Calculated properties

Formula, Space group, Case, observed, Method, Remark, Result
CaAlNi4, F-43m, on the lattice of CaMgNi4, -, LAK, -, computed E_gap 0.00 eV
ordered PbSe0.5S0.25Te0.25, Cm, uniaxial strain ε = -1% along [001], -, PET-MAD-S 1.6 (machine-learned potential), -, atomic volume 30.1 A^3/atom
LiSi2Sb3, Imm2, -, -, r²SCAN+SOC, -, ΔH_f 0.01 eV atom⁻¹
In2PBi, P3m1, -, -, LDA, doubtful: it includes the strain energy of another functional's geometry, ΔH_f -0.01 eV atom⁻¹
LiMgTeI, R3m, -, -, PBEsol, -, CBM effective mass 0.21 m_e
Ta4WMo, P4/mmm, -, -, vdW-DF3-opt1, -, atomic volume 17.0 A^3/atom
rocksalt lead monoselenide, -, uniaxial strain ε = -3.6% along [111], "unstrained PbSe (Fm-3m): zone-centre TO phonon = 5.4 meV, or 43.6 cm⁻¹ (far-infrared reflection)", HSE06, without LO-TO splitting, highest phonon wavenumber at q = 0 (without LO–TO splitting) 52 1/cm
dhcp palladium, -, uniaxial strain ε = -1.6% along [11-20], unstrained Pd (Fm-3m): volume = 14.71 Å³/atom (diffraction), PBEsol, -, atomic volume 14.5 A^3/atom
InVO4, Cmcm, +1.5% shear strain between [010] and [001], unstrained InVO4 (Cmcm): highest zone-centre phonon = 918 cm⁻¹ (Raman), r2SCAN, without LO-TO splitting, highest phonon wavenumber at q = 0 (without LO–TO splitting) 943 1/cm
Au2AgZn, C2/m, -, -, HSE06, -, ΔH_f -0.14 eV atom⁻¹
ZrAgAl, P-6m2, -, -, LDA, -, average DOS within approximately ±0.2 eV of the Fermi level 0.712 states/eV per atom; average Fermi velocity 3.534 10⁵ m/s
Cd2AsI, I-42d, external pressure of 2 GPa, -, LDA, -, atomic volume 30.3 A^3/atom
Rb4K2OTe2, I4/mmm, -, -, PBEsol, -, isotropic aggregate V_P 2.632 km/s; transverse acoustic velocity v_T in polycrystalline form 1.560 km/s; θ_D from elastic constants 156.8 K
Cd2As3P, C2, -, -, r2SCAN, -, atomic volume 24.6 A^3/atom
MgHf3N4, Pm-3m, -, -, AM05, -, atomic volume 11.1 A^3/atom
Nb3Bi, Pm-3n, -, -, r2SCAN, without LO-TO splitting, highest phonon wavenumber at q = 0 (without LO–TO splitting) 211 1/cm
CaMn2P2, P-3m1, uniaxial strain ε = -0.75% along [0001], -, r2SCAN, -, net magnetization 1.21 μB per atom
BaMgHg2Al2, P-3m1, -, -, HSE06, -, average DOS within approximately ±0.2 eV of the Fermi level 0.368 states/eV per atom
MoMn2Al, Fm-3m, "biaxial ε_∥ = -1.5%, (001) plane", -, r2SCAN, doubtful, ρ 6.747 g/cc; average nearest-neighbor distance 2.651 angstrom; shortest bond length from Mn to its first coordination sphere 2.651 angstrom; maximum distance from Mn to its first-shell neighbors 2.651 angstrom; strain perpendicular to the (001) plane 2.016 %
LiCd2AlSe4, I-42m, -, -, r2SCAN, -, frequency of the lowest Γ-point optical mode (negative values denote imaginary frequencies) 55.63 1/cm
Zr2Hf3TiO2, Imm2, -, -, PBEsol, -, computed E_gap 0.00 eV
In3Al3N2Sb4, P3m1, -, -, PBEsol, -, atomic volume 24.7 A^3/atom
LaBiO2I2, P4mm, -, -, rVV10, -, ΔH_f -2.15 eV atom⁻¹
Ti2Ta3WC3, P3m1, -, -, LDA, -, ΔH_f -0.57 eV atom⁻¹